MACE-MPA-0 (machine-learned potential) predicts that intermetallic LaMn<sub>2</sub>Ag<sub>3</sub> [No. 191] has a V/N of 20.8 Å3/atom. DFT-PBE gives Ge<sub>3</sub>Si<sub>3</sub>N<sub>8</sub> [No. 6] a V/N of 11.6 Å3/atom. DFT (r2SCAN) gives W<sub>3</sub>MoSi<sub>8</sub> (tungsten molybdenum silicide) [No. 10] a V/N of 13.4 Å3/atom. PBE+U predicts that LaMn2O4 [C2/c] has a V/N of 13.2 Å3/atom. AM05 predicts that SnGeSi<sub>10</sub> [No. 8] (-3% (100) biaxial strain) has a V/N of 20.4 Å3/atom. DFT (LDA) gives MgLaYO<sub>4</sub> (magnesium lanthanum yttrium oxide) [No. 107] (2 GPa) a V/N of 12.2 Å3/atom. GFN1-xTB (tight binding) predicts that SnGe (tin germanide) [No. 44] has a V/N of 28.5 Å3/atom. MACE-MPA-0 (machine-learned potential) predicts that GeSiO4 [P21] (at 3 GPa) has a V/N of 13.8 Å3/atom. PET-OMat-S (machine-learned potential) gives BaZrTe<sub>3</sub> (barium zirconium telluride) [No. 194] a V/N of 35.1 Å3/atom. Experiment gives BiFeO3 (R3c) a volume of 12.48 Å³/atom (diffraction). CHGNet 0.3.0 (machine-learned potential) predicts that rhombohedral BiFeO3 [R3c] has a V/N of 12.8 Å3/atom. DFT-PBEsol gives intermetallic MnFeCo<sub>2</sub>Ni<sub>4</sub> [No. 25] (uniaxial strain ε = +2.4% along [001]) a V/N of 10.8 Å3/atom. PET-OMat-S (machine-learned potential) gives V2MoNiSi2 [R3m] a V/N of 14.1 Å3/atom. As measured, HfSiO4 (I41/amd) has a volume of 10.73 Å³/atom (diffraction). BLYP gives HfSiO<sub>4</sub> (hafnium silicate) [No. 216] a V/N of 23.7 Å3/atom. PW91 gives W<sub>2</sub>GeSi<sub>3</sub> [No. 38] a V/N of 14.2 Å3/atom. MEAM (force field) gives PtCu2 [C2/m] (+3% biaxial strain in the (001) plane) a V/N of 13.4 Å3/atom. DFT-PBE gives intermetallic ZrNiCu [No. 189] (uniaxial strain ε = +0.75% along [1-100]) a V/N of 15.1 Å3/atom.